Calculated properties

crystal  symmetry  case  method  remark  result  observed
Sn₄Bi₂Se₇  No. 12  -  r²SCAN+rVV10  -  Bi a-axis RMS displacement at 298 K 0.150 angstrom  -
tetragonal YOF  -  vanadium dopant on an Y site, growth conditions giving the lowest defect formation energy  r²SCAN with HSE06 band edges  -  formation energy in the +2 charge state with the Fermi level at the valence band maximum -2.78 eV; formation energy in the +1 charge state with the Fermi level at the valence band maximum -1.41 eV; formation energy in the 0 charge state with the Fermi level at the valence band maximum 1.49 eV; formation energy in the -1 charge state with the Fermi level at the valence band maximum 5.68 eV; formation energy in the -2 charge state with the Fermi level at the valence band maximum 11.30 eV; formation energy in the -3 charge state with the Fermi level at the valence band maximum 17.51 eV  -
AlMn₄Ti₅  No. 123  -  r²SCAN + SOC  -  magnetocrystalline anisotropy K -0.0053 MJ/m³; magnetic anisotropy energy (MAE) -0.0023 meV per magnetic atom  -
Ga₂Ir₂Co₂MnTi  No. 115  -  r²SCAN  -  EFG asymmetry parameter η at the Co site 0.21  -
amorphous Nb2O5  -  Co on Nb's site  HSE06  this method failed its lab check; a learned potential made the glass  site-to-site spread (1σ) of the (-2/-3) transition level above the valence band maximum 0.22 eV  -
IrRh₂Ni  No. 47  -  r²SCAN  -  electric field gradient Vzz at Ir -1.86 ×10²¹ V/m²; EFG asymmetry parameter η at the Ir site 0.46; Ir quadrupolar coupling magnitude 36.8 MHz; Ir NQR frequency ν_NQR (highest line) 19.0 MHz  -
garnet-type In₂Ca₃Si₃O₁₂  -  Mg_{In} defect, growth conditions giving the lowest defect formation energy  r²SCAN with HSE06 band edges  further charges may be stable  formation energy (EF = Eg/2) 0.04 eV  -
Pt₄Ni₃Nb  No. 139  -  r²SCAN + SOC  -  μ_orb of Nb (spins ∥ [1 −1 0]) 0.001 Bohr magnetons; Nb orbital moment for magnetization along the c axis 0.003 Bohr magnetons  -
Ca₅As₃O₁₄  No. 176  -  HSE06  -  theoretical band gap 2.34 eV  -
CoScGe  No. 129  -  r²SCAN  The state that began with all its spins parallel has lost its moments, and lies 23 meV per spin above this order in r2SCAN, which is far less than parallel spins do in the model. So its spins don't follow the model, and none of these values can be relied on  slowest magnon speed 110 km s⁻¹  -
LiHgNpO5  C2/c  -  r²SCAN  -  Hg quadrupolar coupling magnitude 565 MHz; Hg NQR frequency ν_NQR (highest line) 287 MHz  -
R-3m GeSb2Te4(0001) on P63/mmc Zr2N2S(0001)  -  -  r²SCAN+rVV10 with HSE06 band edges  this method missed its lab check  barrier height for electrons going from Zr₂N₂S to GeSb₂Te₄ -0.16 eV  -
Mg₂SiO₄  No. 36  Siᵢ defect, growth conditions giving the lowest defect formation energy  r²SCAN with HSE06 band edges  further charges may be stable  formation energy (EF = Eg/2) 4.17 eV  -
CuCo₂Ge  No. 139  -  r²SCAN + SOC  -  magnetocrystalline anisotropy K 2.53 MJ/m³; magnetic anisotropy energy (MAE) 0.36 meV per magnetic atom  -
Pb₃O₄  No. 135  holes  r²SCAN + SOC  -  thermopower S with 1e+19 carriers/cm³ at room temperature 448 μV K⁻¹; thermopower S with 1e+20 carriers/cm³ at room temperature 257 μV K⁻¹  -
IrCr₂C  No. 160  recoil-free γ-ray resonance absorption by iridium-193  r²SCAN  -  QS(Ir) -1.32 mm/s; electric field gradient Vzz at Ir -8.56 ×10²¹ V/m²; EFG asymmetry parameter η at the Ir site 0.01  -
rhombohedral perovskite AlLaO₃  -  F_{O}-N_{O} associate  HSE06  the host may rearrange around F_O–N_O(+3); the host may rearrange around F_O–N_O(+2)  transition level ε(3+/2+) measured from the VBM 1.14 eV; transition level ε(3+/2+) measured down from the CBM 4.32 eV  -
Zn₅Cu₂Ir  No. 139  -  r²SCAN  -  electric field gradient Vzz at Ir -1.77 ×10²¹ V/m²; EFG asymmetry parameter η at the Ir site 0.00; Ir quadrupolar coupling magnitude 35.0 MHz; Ir NQR frequency ν_NQR (highest line) 17.5 MHz  -
Y₈C₃NSe₃  No. 166  -  r²SCAN  -  number of electrons outside the atoms per formula unit 0.34  -
Ba₃P₄ (110) grown on PdSe₂ (001)  -  -  r²SCAN+rVV10 with HSE06 band edges  -  barrier height for electrons going from PdSe₂ to Ba₃P₄ 0.46 eV  -
ThOSe  P4/nmm  on the r2SCAN structure  G₀W₀@r²SCAN  -  theoretical lowest direct bandgap 1.97 eV  band gap 1.65 eV (single crystal, single-crystal optical absorption)
CoP₂O₇  No. 2  -  HSE06  -  size of the largest magnetic moment inside any cobalt atomic sphere 0.97 Bohr magnetons  -
FeZr₄Si  No. 124  -  r²SCAN + SOC  -  Zr orbital moment for magnetization along the a axis -0.008 Bohr magnetons  -
BaLiGe₂  No. 62  holes  HSE06 + SOC  -  thermopower S with 1e+20 carriers/cm³ at 900 K 3 μV K⁻¹  -